Computed values

According to HSE06@PBE, Ba<sub>4</sub>P<sub>2</sub>FCl (C2/m, no. 12) has a theoretical E<sub>g</sub> of 1.78 eV. At the DFT-r2SCAN level, Zn<sub>3</sub>Cd<sub>2</sub>Mg<sub>3</sub>Se<sub>8</sub> (Cmm2, no. 35) shows a heat of formation of -1.05 eV atom⁻¹. According to PET-OMat-S (machine-learned potential), MgCaLi<sub>4</sub>Si<sub>2</sub> (R3m, no. 160) ((0001) biaxial strain, ε = +1%) has a total energy per atom referenced to zero strain of 0.885 meV per atom and a mean in-plane stress (negative in compression) of 0.769 GPa. At the HSE06@PBE level, BaPTe3 (P21/c) shows a theoretical E<sub>g</sub> of 1.61 eV. According to MACE-MPA-0+D3(BJ) (machine-learned potential), GaIn<sub>3</sub>Se<sub>4</sub> (P3m1, no. 156) has a volume per atom of 28.9 A^3/atom. According to DFT-r2SCAN, zirconium monosilicide (ZrSi) (Cmmm, no. 65) has a volume per atom of 18.3 A^3/atom. Experimentally, ZrSi (Cmcm) has a volume of 17.49 Å³/atom (diffraction). At the DFT-HSE06 level, ZrSn<sub>2</sub>SiGe<sub>4</sub> (Pm, no. 6) shows a theoretical minimum vertical band gap of 0.659 eV. According to DFT-PBEsol, monoclinic sodium nickel dioxide has a theoretical E<sub>g</sub> of 0.00 eV. According to DFT-PBEsol, Al<sub>3</sub>Ga<sub>5</sub>N<sub>8</sub> (P3m1, no. 156) (uniaxial strain ε = -1% along [1-100]) has a lattice constant a of 3.134 Å, a unit cell dimension c of 20.50 Å, a crystal density of 5.124 g/cm3, an average nearest-neighbour interatomic distance of 1.913 Å, a smallest first-neighbour distance of aluminum of 1.896 Å and a longest center-to-vertex distance in the Al coordination polyhedron of 1.910 Å. At the DFT-PBEsol level, Ga5AlP6 (Cm) (-1% biaxial strain in the (001) plane) shows a hole eff. mass (directional harmonic avg.) of 0.236 m_0, a total energy per atom referenced to zero strain of 2.695 meV per atom and a mean in-plane stress (negative in compression) of -2.028 GPa. At the DFT (LDA) level, WLa<sub>2</sub>O<sub>6</sub> (Ccce, no. 68) (remark: doubtful: it includes the strain energy of another functional's geometry) shows a heat of formation of -3.34 eV atom⁻¹. When WLa2O6 (phase not stated) is measured, the formation enthalpy is -2807 kJ/mol, or -3.233 eV/atom. At the RPBE level, RbC8 (Fddd) (on the lattice of KC8) (remark: doubtful) shows an electronic density of states near the Fermi level (within about 0.4 eV) of 0.181 states/eV per atom. According to DFT-r2SCAN, scandium sesquioxide (Sc<sub>2</sub>O<sub>3</sub>) (Pbcn, no. 60) (lattice parameters set to Y<sub>2</sub>O<sub>3</sub> values) has a CBM effective mass of 1.81 m_0. At the DFT-PBE level, hafnium(IV) carbide (HfC) (P6<sub>3</sub>mc, no. 186) shows a volume per atom of 15.7 A^3/atom. According to PET-MAD-S 1.6 (machine-learned potential), platinum monogermanide (PtGe) (F-43m, no. 216) (lattice parameters set to SnGe values) has a polycrystalline shear modulus in the Voigt-Reuss-Hill approximation of 12.04 GPa, a Hill Young's modulus E<sub>H</sub> of 30.27 GPa, a C11 of 43.13 GPa, a C12 of 9.62 GPa and a C44 of 9.63 GPa. According to DFT (LDA), rhombohedral lanthanum gallium oxide has a theoretical E<sub>g</sub> of 3.63 eV. As measured, LaGaO3 (Pnma) has a band gap of 4.4 eV. At the HSE06+D3(BJ) level, wurtzite boron nitride ((10-10) biaxial strain, ε = +1%) shows a theoretical minimum vertical band gap of 9.881 eV. Experiment gives BN (hexagonal (h-BN), P63/mmc) a smallest direct gap of 6.45 eV (film, doped, 300 K, photocurrent excitation spectroscopy). According to PET-OMat-S (machine-learned potential), TiSi<sub>2</sub>C<sub>3</sub> (I-4m2, no. 119) has a heat of formation of -0.12 eV atom⁻¹. According to PBE+D3(BJ), indium(II) telluride (InTe) (R3m, no. 160) has a lattice constant a of 4.309 Å, a unit cell dimension c of 25.94 Å, a crystal density of 5.790 g/cm3, an average nearest-neighbour interatomic distance of 2.815 Å, a smallest first-neighbour distance of tellurium of 2.850 Å and a longest center-to-vertex distance in the Te coordination polyhedron of 2.854 Å. As measured, InTe (I4/mcm) has a density of 6.29 g/cm³ (298 K). According to DFT (LDA), cubic VCaO<sub>3</sub> (at a pressure of 9 GPa) has an electronic density of states near the Fermi level (within about 0.2 eV) of 0.269 states/eV per atom. At the DFT-PBE level, SnGe2N4 (R3m) (+1.6% biaxial strain in the (0001) plane) shows a total energy per atom referenced to zero strain of 7.600 meV per atom and a mean in-plane stress (negative in compression) of 6.797 GPa. According to DFT-PBEsol, K2W3O9 (P-3m1) (-1% uniaxial strain along [11-20]) has an avg. transverse strain ε<sub>T</sub> of 0.287 %. According to MACE-MPA-0 (machine-learned potential), PbNi<sub>2</sub>BaSi (I4mm, no. 107) has a volume per atom of 22.5 A^3/atom. At the DFT (LDA) level, antifluorite dipotassium hexachloroplatinate shows a volume per atom of 23.1 A^3/atom. In experiments on it, the volume is 25.28 Å³/atom (120 K, diffraction).